DFT results

Bi2Te2Se (space group P21/m) | r2SCAN+rVV10 shifted to the HSE06 gap | refractive index at long wavelengths: 4.75 | electronic permittivity: 22.6 | refractive index at 589 nm: 4.59 | birefringence at long wavelengths: 1.238 | birefringence at 589 nm: 1.621 | onset of direct absorption at 1 per μm: 1.02 eV
C12H14CuF3O2 (space group P-1) | r2SCAN+rVV10 shifted to the HSE06 gap | refractive index at long wavelengths: 1.70 | electronic permittivity: 2.88 | refractive index at 589 nm: 1.74 | birefringence at long wavelengths: 0.330 | birefringence at 589 nm: 0.392 | Abbe number: 21
plutonium(III) chloride (space group P63/m) | r2SCAN shifted to the HSE06 gap | refractive index at long wavelengths: 1.89 | electronic permittivity: 3.56 | refractive index at 589 nm: 1.92 | birefringence at long wavelengths: 0.061 | birefringence at 589 nm: 0.075 | Abbe number: 29
GeH3Cl (space group Cmc21) | r2SCAN+rVV10 shifted to the HSE06 gap | refractive index at long wavelengths: 1.70 | electronic permittivity: 2.89 | refractive index at 589 nm: 1.73 | birefringence at long wavelengths: 0.081 | birefringence at 589 nm: 0.087 | Abbe number: 40
SrEu(CN2)I2 (space group Cm) | r2SCAN shifted to the HSE06 gap | refractive index at long wavelengths: 1.82 | electronic permittivity: 3.31 | refractive index at 589 nm: 1.87 | birefringence at long wavelengths: 0.198 | birefringence at 589 nm: 0.216 | Abbe number: 21
Cu2ZrSe2S (space group C2/m) | r2SCAN shifted to the HSE06 gap | refractive index at long wavelengths: 3.06 | electronic permittivity: 9.35 | refractive index at 589 nm: 3.62 | birefringence at long wavelengths: 0.149 | birefringence at 589 nm: 0.556 | onset of direct absorption at 1 per μm: 1.49 eV
Na3Pb2NbS6 (space group C2/m) | r2SCAN shifted to the HSE06 gap | refractive index at long wavelengths: 3.27 | electronic permittivity: 10.7 | refractive index at 589 nm: 1.97 | birefringence at long wavelengths: 1.013 | birefringence at 589 nm: 1.281 | onset of direct absorption at 1 per μm: 1.25 eV
tungsten(IV) selenide (space group P63mc) | r2SCAN+rVV10 shifted to the HSE06 gap | refractive index at long wavelengths: 3.43 | electronic permittivity: 11.7 | refractive index at 589 nm: 4.18 | birefringence at long wavelengths: 0.683 | birefringence at 589 nm: 1.420 | onset of direct absorption at 1 per μm: 1.98 eV [measured: WSe2 (P63/mmc): refractive index = 4.5; WSe2 (layered, uniaxial, P63/mmc): size of the birefringence = 1.34 (at 1550 nm, optically negative, spectroscopic ellipsometry)]
perovskite KMgF3 (space group Pm-3m) | r2SCAN shifted to the HSE06 gap | refractive index at long wavelengths: 1.41 | electronic permittivity: 1.99 | refractive index at 589 nm: 1.42 | Abbe number: 130 | onset of direct absorption at 1 per μm: 9.91 eV | theoretical onset above band gap: 0.30 eV [measured: refractive index = 1.404 (at 632.8 nm), electronic permittivity = 1.85 (single crystal, infrared reflectivity at room temperature)]
Ge(SO4)2·2H2O (space group P21/c) | r2SCAN+rVV10 shifted to the HSE06 gap | refractive index at long wavelengths: 1.64 | electronic permittivity: 2.69 | refractive index at 589 nm: 1.65 | birefringence at long wavelengths: 0.033 | birefringence at 589 nm: 0.033 | Abbe number: 76
C9H14O3 (space group P-1) | r2SCAN+rVV10 shifted to the HSE06 gap | refractive index at long wavelengths: 1.65 | electronic permittivity: 2.72 | refractive index at 589 nm: 1.68 | birefringence at long wavelengths: 0.140 | birefringence at 589 nm: 0.155 | Abbe number: 28
SmScSe3 (space group Cmcm) | r2SCAN shifted to the HSE06 gap | refractive index at long wavelengths: 2.90 | electronic permittivity: 8.39 | refractive index at 589 nm: 3.32 | birefringence at long wavelengths: 0.094 | birefringence at 589 nm: 0.080 | onset of direct absorption at 1 per μm: 1.87 eV
Na2ZrSe2S (space group C2/m) | r2SCAN shifted to the HSE06 gap | refractive index at long wavelengths: 2.53 | electronic permittivity: 6.40 | refractive index at 589 nm: 2.86 | birefringence at long wavelengths: 0.191 | birefringence at 589 nm: 0.336 | onset of direct absorption at 1 per μm: 2.57 eV
PdGeRuO6 (space group P42nm) | r2SCAN shifted to the HSE06 gap | refractive index at long wavelengths: 2.98 | electronic permittivity: 8.88 | refractive index at 589 nm: 3.92 | birefringence at long wavelengths: 0.294 | birefringence at 589 nm: 0.632 | onset of direct absorption at 1 per μm: 1.97 eV
Rb2AgInCl6 double perovskite (space group Fm-3m) | r2SCAN+rVV10 shifted to the HSE06 gap | refractive index at long wavelengths: 1.81 | electronic permittivity: 3.29 | refractive index at 589 nm: 1.87 | onset of direct absorption at 1 per μm: 3.07 eV | theoretical onset above band gap: 0.74 eV | onset of direct absorption at 10 per μm: 4.25 eV
Hg3Nb2(SO4)F10 (space group Fdd2) | r2SCAN+rVV10 shifted to the HSE06 gap | refractive index at long wavelengths: 1.92 | electronic permittivity: 3.67 | refractive index at 589 nm: 2.02 | birefringence at long wavelengths: 0.221 | birefringence at 589 nm: 0.317 | Abbe number: 10
Ra2TcF8 (space group C2/m) | r2SCAN shifted to the HSE06 gap | refractive index at long wavelengths: 1.53 | electronic permittivity: 2.33 | refractive index at 589 nm: 1.54 | birefringence at long wavelengths: 0.032 | birefringence at 589 nm: 0.034 | Abbe number: 67
Ba2CuSn2F14 (space group C2/c) | r2SCAN shifted to the HSE06 gap | refractive index at long wavelengths: 1.45 | electronic permittivity: 2.11 | refractive index at 589 nm: 1.46 | birefringence at long wavelengths: 0.017 | birefringence at 589 nm: 0.018 | Abbe number: 100
Cs2LiIn3F12 (space group R-3m) | r2SCAN shifted to the HSE06 gap | refractive index at long wavelengths: 1.45 | electronic permittivity: 2.11 | refractive index at 589 nm: 1.46 | birefringence at long wavelengths: 0.023 | birefringence at 589 nm: 0.025 | Abbe number: 77
rutile-type calcium dibromide | r2SCAN+rVV10 shifted to the HSE06 gap | refractive index at long wavelengths: 1.74 | electronic permittivity: 3.04 | refractive index at 589 nm: 1.77 | birefringence at long wavelengths: 0.024 | birefringence at 589 nm: 0.025 | Abbe number: 36
ordered Cs0.25Rb0.75I (space group Pm-3m) | r2SCAN shifted to the HSE06 gap + SOC | refractive index at long wavelengths: 1.70 | electronic permittivity: 2.88 | refractive index at 589 nm: 1.73 | Abbe number: 26 | onset of direct absorption at 1 per μm: 4.60 eV | theoretical onset above band gap: 0.04 eV
V3O3(PO4)2 (space group P21/c) | r2SCAN+U shifted to the HSE06 gap | refractive index at long wavelengths: 2.00 | electronic permittivity: 4.02 | refractive index at 589 nm: 2.11 | birefringence at long wavelengths: 0.187 | birefringence at 589 nm: 0.236 | onset of direct absorption at 1 per μm: 2.49 eV
SiO2 (space group Cmcm) | r2SCAN shifted to the HSE06 gap | refractive index at long wavelengths: 1.39 | electronic permittivity: 1.93 | refractive index at 589 nm: 1.40 | birefringence at long wavelengths: 0.001 | birefringence at 589 nm: 0.001 | Abbe number: 87 [measured: SiO2 (amorphous): electronic permittivity = 2.15 (high-frequency dielectric constant); SiO2 (quartz, P3121): refractive index = 1.55 (rounded), size of the birefringence = 0.009 (approximate value)]
CaHgGa2Br8 (space group R-3) | r2SCAN+rVV10 shifted to the HSE06 gap | refractive index at long wavelengths: 1.92 | electronic permittivity: 3.70 | refractive index at 589 nm: 1.98 | birefringence at long wavelengths: 0.028 | birefringence at 589 nm: 0.034 | Abbe number: 21